Simulation summary

## Y2RuCo3 (space group R-3m, #166)
r2SCAN results
calculated Eg: 0.0 eV

## K2ZrH6 (space group P-62m, #189)
DD-r²SCANH results
calculated Eg: 5.8 eV

## Cu2In3 (space group P-3m1)
PBEsol results
calculated Eg: 0.0 eV

## C3Si7 (space group Imm2, #44)
PBEsol results
calculated Eg: 0.0 eV

## Zr2TiAu (space group P4/mmm, #123)
SOGGA results
calculated Eg: 0.0 eV

## NbPt3S8 (space group P-3m1)
LDA (VWN) results
calculated Eg: 0.0 eV

## GeAlSbSe (space group P3m1, #156)
TPSSh results
calculated Eg: 1.3 eV

## LiBiSSe (space group R3m, #160)
evGW@r²SCAN results
calculated Eg: 2.0 eV

## calcium titanate-type magnesium aluminium oxide, uniaxial strain ε = +1.5% along [100]
rev-vdW-DF2 results
calculated Eg: 5.3 eV

## Ca2OTe (space group I-42d, #122), lattice parameters set to Cd2OTe values
r2SCAN results
calculated Eg: 2.3 eV

## Ge2N2O (space group Cmc21, #36), (001) biaxial strain, ε = +1.6%
DD-RSH-CAM results
calculated Eg: 5.6 eV

## Ni2Ag3 (space group R-3m, #166)
rev-vdW-DF2 results
calculated Eg: 0.0 eV

## C38-type manganese aluminum germanide, (110) biaxial strain, ε = +1%
r2SCAN results
calculated Eg: 0.0 eV
measured: unstrained MnAlGe (P4/nmm): band gap = 0 eV (metallic, no gap)

## Bi4Te3S3 (space group Pmn21)
HSE06+D3(BJ) results
calculated Eg: 1.2 eV
measured: Bi2Te1.5S1.5 (alloy, R-3m): band gap = 0.2 eV (ARPES at 10-80 K)

## Hg2Zn3S4Se (space group Imm2, #44), lattice parameters set to Cd2Zn3S4Se values
rev-vdW-DF2 results
calculated Eg: 0.4 eV

## NbTa4 (space group I4/mmm), on the lattice of NbW4
LDA results
calculated Eg: 0.0 eV